Computed values

Calculations on CaCl4Mn (P2/c) with r2SCAN+U+rVV10 yield a mean surface energy of the equilibrium shape of 0.38 J/m², a share of the equilibrium shape on its main form of face of 26 %, a flatness of the equilibrium shape of 1.015, an elongation of the equilibrium shape of 1.14, a sphericity of the equilibrium shape of 0.94 and a formation energy of a 5 nm particle of -2.095 eV per atom. Calculations on Mg$_2$TiIr$_3$(0 1 0) (Cmmm) with DFT-r2SCAN yield an adsorption energy of whole CH4 in r2SCAN of -0.09 eV. Calculations on SiAsTe3 (R-3) with DFT-HSE06 yield a calculated least direct gap of 1.15 eV and a calculated band gap with spin-orbit coupling of 0.89 eV. With DFT-r2SCAN, we obtain for MnCo$_2$Ga$_3$(1 1 0) (P4/mmm) (non-spin-polarized) a surface energy of 1.57 J/m2. Calculations on Ti$_3$SnC$_2$(10$\bar{1}$0) (P6$_3$/mmc) with DFT (LDA) yield a work function of 4.18 eV. With r2SCAN+rVV10, we obtain for geikielite (MgTiO$_3$) (R$\bar{3}$) a bulk modulus of 183 GPa. When it is measured, the bulk modulus is 161 GPa (single crystal, high-pressure single-crystal X-ray diffraction). Calculations on the (11-20) surface of Ba2F5 (R-3m) with r2SCAN+rVV10 (remark: may be polar) yield a surface energy of 0.60 J/m2. Calculations on the (211) surface of Fe17Ni12 (I-43m) with DFT-r2SCAN yield a surface energy of 2.30 J/m2. With r2SCAN+rVV10, we obtain for Cu3Ga3Te4Se2 (C2) a density of 5.90 g/cm³, an energy above competing phases of 17 meV/atom and a cohesive energy of 3.46 eV/atom. Calculations on Au$_3$Sb(NO$_2$)$_4$(NO$_3$)$_{16}$ (P$\bar{1}$) with HSE06+D3 yield a calculated band gap of 3.25 eV. With r2SCAN+U, we obtain for Cu8Al15SiO32 (C2/m) a bulk modulus of 205 GPa. Calculations on Na$_2$HfTe$_3$(1 0 $\bar{1}$) (C2/m) with r2SCAN+rVV10 yield an ionization potential of 5.09 eV. With DFT (r2SCAN), we obtain for BaSr$_2$Y$_2$Cu$_2$PtO$_{10}$ (Cm) (start: r²SCAN) a band gap of the r2SCAN run from which G0W0 starts of 1.44 eV. With DFT-PBEsol, we obtain for SrMg$_2$Ag$_4$ (I4/mmm) a shear modulus of 23 GPa and a Young's modulus of 62 GPa. Calculations on La$_4$AuCl$_3$ (R$\bar{3}$m) with r2SCAN+rVV10 yield a calculated band gap of 0.00 eV. With RPBE, we obtain for Ca$_3$AlAs$_3$(1 0 0) (Pnma) an adsorption energy of C by RPBE of 3.89 eV. With DFT-r2SCAN, we obtain for BaPt$_2$P$_3$ (P2$_1$/c) a shear modulus of 36 GPa and a Young's modulus of 95 GPa. Calculations on Sr$_2$ZnAsP (Pmmn) with DFT-r2SCAN yield an electronic permittivity by r2SCAN of 8.67. Calculations on LiLa2TaO6 (P21/c) with HSEsol yield a magnetic moment of 0.00 μB/atom. Calculations on a neutral Tl-site vacancy (V$_\text{Tl}$) in Tl$_3$SiTe$_3$ (P$\bar{1}$) with r2SCAN+rVV10 yield a change of the net moment by a vacancy of 0.00 μB. With r2SCAN+rVV10, we obtain for CdMnI$_4$ (C2/m) a formation energy of -0.75 eV/atom. Calculations on Mg$_8$Hg$_8$Zn$_{16}$Se$_{31}$S (Cm) with HSEsol yield a calculated band gap with spin-orbit coupling of 1.79 eV, a density of 5.62 g/cm³ and an energy above competing phases of 26 meV/atom. With DFT-r2SCAN, we obtain for Fe$_3$Al$_2$Si$_3$(0 1 0) (P$\bar{1}$) an adsorption energy of F by r2SCAN of -1.196 eV. With r2SCAN+rVV10, we obtain for W$_5$Se$_2$ (I4/mmm) a shear modulus of 45 GPa and a Young's modulus of 119 GPa.